Q: What does r2SCAN give for B19 WIr (space group Pmma)?
A: The a-axis lattice constant is 4.452 Å, the lattice parameter b is 2.769 Å, the c lattice constant is 4.826 Å, the crystal density is 20.99 g cm⁻³ and the nearest-neighbor distance averaged over all atoms is 2.720 Å.
In the lab, it shows a = 4.452, b = 2.76, c = 4.811 Å (on the paper's own axes).

Task: estimate the HSE06 result for In₄AlGaN₆ (space group Pm) (ε_[100] = +2%, uniaxial).
Answer: a-axis lattice constant 6.010 Å, lattice parameter b 3.355 Å, c lattice constant 8.285 Å, crystal density 6.362 g cm⁻³, nearest-neighbor distance averaged over all atoms 2.018 Å and minimum distance from N to its nearest neighbors 1.904 Å

Q: What does r2SCAN give for MgCd₅Te₆ (space group P3m1)?
A: The a-axis lattice constant is 4.624 Å, the c lattice constant is 22.71 Å, the crystal density is 5.339 g cm⁻³ and the nearest-neighbor distance averaged over all atoms is 2.830 Å.

Q: What does PBEsol give for TiTaNb (space group I4mm)?
A: The a-axis lattice constant is 3.273 Å, the c lattice constant is 9.623 Å, the crystal density is 10.36 g cm⁻³ and the nearest-neighbor distance averaged over all atoms is 2.792 Å.

Q: What does HSE06 give for MgAgGaSe₂S (space group P1)?
A: The a-axis lattice constant is 7.090 Å, the lattice parameter b is 7.091 Å, the c lattice constant is 7.183 Å, the crystal density is 4.439 g cm⁻³ and the nearest-neighbor distance averaged over all atoms is 2.394 Å.

Q: What does r2SCAN give for Pd₄AuIn (space group C2/m) (at 12 GPa)?
A: The a-axis lattice constant is 8.748 Å, the lattice parameter b is 3.866 Å, the c lattice constant is 5.630 Å, the crystal density is 13.55 g cm⁻³, the nearest-neighbor distance averaged over all atoms is 2.755 Å and the minimum distance from In to its nearest neighbors is 2.753 Å.

Task: estimate the r2SCAN result for ordered MgSn₀.₅Ge₀.₅Se₃ (space group R3).
Answer: a-axis lattice constant 6.700 Å, c lattice constant 18.19 Å, crystal density 5.028 g cm⁻³ and nearest-neighbor distance averaged over all atoms 2.605 Å

Q: What does r2SCAN give for MgSe (space group Cmc2₁)?
A: The a-axis lattice constant is 4.216 Å, the lattice parameter b is 7.302 Å, the c lattice constant is 6.805 Å, the crystal density is 3.274 g cm⁻³, the nearest-neighbor distance averaged over all atoms is 2.570 Å and the mean Mg–neighbor distance (4 nearest neighbors) is 2.572 Å.
Experimentally, MgSe (rock salt, Fm-3m) has a density of 4.2 g/cm³.

Q: What does HSE06 give for Hf₂TiSiC₄ (space group P3m1) (at 4 GPa)?
A: The a-axis lattice constant is 3.380 Å, the c lattice constant is 10.89 Å, the crystal density is 7.409 g cm⁻³, the nearest-neighbor distance averaged over all atoms is 2.005 Å, the minimum distance from C to its nearest neighbors is 1.892 Å and the longest C–neighbour distance in the first coordination sphere is 2.199 Å.

Task: estimate the r2SCAN result for BaNi₃ (space group R3̄m) (ε_[0001] = -1%, uniaxial).
Answer: a-axis lattice constant 4.087 Å, c lattice constant 15.79 Å, crystal density 6.836 g cm⁻³, nearest-neighbor distance averaged over all atoms 2.488 Å, minimum distance from Ba to its nearest neighbors 2.845 Å and longest Ba–neighbour distance in the first coordination sphere 2.845 Å

Task: estimate the r2SCAN result for ordered In₀.₂₅Al₀.₇₅N (space group P3m1) (at 8 GPa).
Answer: a-axis lattice constant 3.160 Å, c lattice constant 10.34 Å, crystal density 4.678 g cm⁻³, nearest-neighbor distance averaged over all atoms 1.886 Å, minimum distance from N to its nearest neighbors 1.843 Å and longest N–neighbour distance in the first coordination sphere 2.047 Å

Q: What does r2SCAN give for GaAlN2 (space group Pmmn) (at 8 GPa)?
A: The a-axis lattice constant is 2.894 Å, the lattice parameter b is 4.090 Å, the c lattice constant is 5.798 Å, the crystal density is 6.036 g cm⁻³, the nearest-neighbor distance averaged over all atoms is 2.017 Å and the minimum distance from Al to its nearest neighbors is 2.000 Å.

Task: estimate the r2SCAN result for In7N3Sb4 (space group R3) (at 4 GPa).
Answer: a-axis lattice constant 10.67 Å, c lattice constant 9.972 Å, crystal density 6.754 g cm⁻³, nearest-neighbor distance averaged over all atoms 2.378 Å, minimum distance from Sb to its nearest neighbors 2.733 Å and longest Sb–neighbour distance in the first coordination sphere 2.816 Å

Task: estimate the r2SCAN result for Ru₂CuAl₃ (space group P4/mmm).
Answer: a-axis lattice constant 3.039 Å, c lattice constant 8.583 Å, crystal density 7.263 g cm⁻³, nearest-neighbor distance averaged over all atoms 2.544 Å and mean Ru–neighbor distance (14 nearest neighbors) 2.747 Å

Task: estimate the HSE06 result for ZnMoO₄ (space group P2/c) (ε_[001] = +3%, uniaxial).
Answer: a-axis lattice constant 4.655 Å, lattice parameter b 5.702 Å, c lattice constant 5.000 Å, crystal density 5.639 g cm⁻³, nearest-neighbor distance averaged over all atoms 1.842 Å and minimum distance from O to its nearest neighbors 1.755 Å
As measured, ZnMoO4 (P2/c) has a = 4.698, b = 5.738, c = 4.896 Å (single crystal, 293 K, single-crystal X-ray diffraction, on the paper's own axes). As measured, unstrained ZnMoO4 (P-1) has a density of 4.34 g/cm³.

Task: estimate the r2SCAN result for FeCoNi2 (space group P4/mmm) (-2% biaxial strain in the (001) plane).
Answer: a-axis lattice constant 3.412 Å, c lattice constant 3.651 Å, crystal density 9.070 g cm⁻³, nearest-neighbor distance averaged over all atoms 2.413 Å, minimum distance from Fe to its nearest neighbors 2.413 Å and longest Fe–neighbour distance in the first coordination sphere 2.499 Å

Q: What does r2SCAN give for ordered Ba₀.₅Ca₀.₅AuAs₀.₇₅P₀.₂₅ (space group Cm) (at 2 GPa)?
A: The a-axis lattice constant is 18.37 Å, the lattice parameter b is 4.428 Å, the c lattice constant is 7.673 Å, the crystal density is 8.188 g cm⁻³, the nearest-neighbor distance averaged over all atoms is 2.773 Å and the minimum distance from Ca to its nearest neighbors is 3.063 Å.

Q: What does r2SCAN give for Ti₃RuAl₂ (space group P4/mmm)?
A: The a-axis lattice constant is 3.133 Å, the c lattice constant is 9.414 Å, the crystal density is 5.365 g cm⁻³, the nearest-neighbor distance averaged over all atoms is 2.697 Å and the mean Ti–neighbor distance (14 nearest neighbors) is 2.895 Å.

Q: What does r2SCAN give for ZrGeO4 (space group Cmmm) (-2.25% uniaxial strain along [100])?
A: The a-axis lattice constant is 6.382 Å, the lattice parameter b is 6.673 Å, the c lattice constant is 3.104 Å, the crystal density is 5.725 g cm⁻³, the nearest-neighbor distance averaged over all atoms is 1.922 Å and the minimum distance from O to its nearest neighbors is 1.842 Å.

Q: What does r2SCAN give for 8H-ZnS (+1.6% isotropic strain within the (112̄0) plane)?
A: The a-axis lattice constant is 3.844 Å, the c lattice constant is 25.31 Å, the crystal density is 4.054 g cm⁻³, the nearest-neighbor distance averaged over all atoms is 2.344 Å, the minimum distance from Zn to its nearest neighbors is 2.343 Å and the longest Zn–neighbour distance in the first coordination sphere is 2.360 Å.
In experiments on unstrained ZnS (8H, P63mc), a = 3.82, c = 24.96 Å. In experiments on unstrained ZnS (phase not stated), the density is 4.079 g/cm³ (300 K).

Task: estimate the r2SCAN result for TaNbMo8 (space group Cmmm) (+2% biaxial strain in the (001) plane).
Answer: a-axis lattice constant 4.581 Å, lattice parameter b 16.26 Å, c lattice constant 4.406 Å, crystal density 10.54 g cm⁻³, nearest-neighbor distance averaged over all atoms 2.712 Å and minimum distance from Nb to its nearest neighbors 2.776 Å

Q: What does PBEsol give for NiCN₂ (space group P6̄m2) (at 16 GPa)?
A: The a-axis lattice constant is 2.885 Å, the c lattice constant is 9.119 Å, the crystal density is 4.987 g cm⁻³, the nearest-neighbor distance averaged over all atoms is 1.418 Å, the minimum distance from C to its nearest neighbors is 1.235 Å and the longest C–neighbour distance in the first coordination sphere is 1.235 Å.

Task: estimate the PBEsol result for rock-salt SrO (at 12 GPa).
Answer: a-axis lattice constant 4.963 Å, crystal density 5.629 g cm⁻³, nearest-neighbor distance averaged over all atoms 2.482 Å, minimum distance from Sr to its nearest neighbors 2.482 Å, longest Sr–neighbour distance in the first coordination sphere 2.482 Å and volumetric change -9.648 %
When SrO (cubic, Fm-3m) at ambient pressure is measured, a = 5.156 Å. When SrO (rock-salt, Fm-3m) at ambient pressure is measured, the density is 5.1 g/cm³.

Task: estimate the r2SCAN result for Y3Ru2Au (space group P4/mmm).
Answer: a-axis lattice constant 3.438 Å, c lattice constant 10.50 Å, crystal density 8.909 g cm⁻³, nearest-neighbor distance averaged over all atoms 2.954 Å, minimum distance from Y to its nearest neighbors 2.911 Å and longest Y–neighbour distance in the first coordination sphere 3.438 Å

Q: What does r2SCAN give for RbSc2Cl7 (space group Cmmm) (-3% biaxial strain in the (001) plane)?
A: The a-axis lattice constant is 7.832 Å, the lattice parameter b is 12.73 Å, the c lattice constant is 5.040 Å, the crystal density is 2.799 g cm⁻³, the nearest-neighbor distance averaged over all atoms is 2.622 Å and the minimum distance from Rb to its nearest neighbors is 3.411 Å.

Task: estimate the r2SCAN result for SrC₂-II (space group C2/c).
Answer: a-axis lattice constant 7.049 Å, lattice parameter b 4.459 Å, c lattice constant 7.718 Å, crystal density 3.200 g cm⁻³, nearest-neighbor distance averaged over all atoms 1.755 Å and β angle of the conventional unit cell 107.2 °
As measured, SrC2 (C2/c) has a = 7.045, b = 4.468, c = 7.684 Å (powder X-ray diffraction, on the paper's own axes). As measured, SrC2 (I4/mmm) has a density of 3.285 g/cm³ (X-ray).

Q: What does HSE06 give for ordered Cd₀.₇₅Hg₀.₂₅Te (space group R3m)?
A: The a-axis lattice constant is 4.642 Å, the c lattice constant is 45.45 Å, the crystal density is 6.157 g cm⁻³, the nearest-neighbor distance averaged over all atoms is 2.841 Å, the minimum distance from Cd to its nearest neighbors is 2.840 Å and the longest Cd–neighbour distance in the first coordination sphere is 2.846 Å.

Q: What does PBEsol give for SrYZn₂Ga₂ (space group P3̄m1)?
A: The a-axis lattice constant is 4.436 Å, the c lattice constant is 7.628 Å, the crystal density is 5.705 g cm⁻³ and the nearest-neighbor distance averaged over all atoms is 2.774 Å.

Q: What does HSE06 give for CsSnH (space group Ama2)?
A: The a-axis lattice constant is 4.823 Å, the lattice parameter b is 14.31 Å, the c lattice constant is 6.029 Å, the crystal density is 4.033 g cm⁻³, the nearest-neighbor distance averaged over all atoms is 2.167 Å and the minimum distance from H to its nearest neighbors is 1.798 Å.

Q: What does r2SCAN give for MgB2C2 (space group Pnnm) (at 20 GPa)?
A: The a-axis lattice constant is 4.468 Å, the lattice parameter b is 6.645 Å, the c lattice constant is 2.715 Å, the crystal density is 2.883 g cm⁻³, the nearest-neighbor distance averaged over all atoms is 1.680 Å and the minimum distance from Mg to its nearest neighbors is 2.233 Å.

Task: estimate the HSE06 result for Mg₄CdZnO₆ (space group C2/m).
Answer: a-axis lattice constant 15.88 Å, lattice parameter b 3.038 Å, c lattice constant 5.281 Å, crystal density 5.125 g cm⁻³, nearest-neighbor distance averaged over all atoms 2.111 Å and β angle of the conventional unit cell 109.3 °

Q: What does r2SCAN give for Ta2Si (space group I4/mcm) (-3% biaxial strain in the (001) plane)?
A: The a-axis lattice constant is 5.986 Å, the c lattice constant is 5.204 Å, the crystal density is 13.89 g cm⁻³, the nearest-neighbor distance averaged over all atoms is 2.590 Å, the minimum distance from Ta to its nearest neighbors is 2.590 Å and the longest Ta–neighbour distance in the first coordination sphere is 3.256 Å.
Experimentally, unstrained Ta2Si (Al2Cu type, tetragonal, I4/mcm) has a = 6.157, c = 5.039 Å. Experimentally, unstrained Ta2Si (tetragonal, I4/mcm) has a density of 13.54 g/cm³ (theoretical density).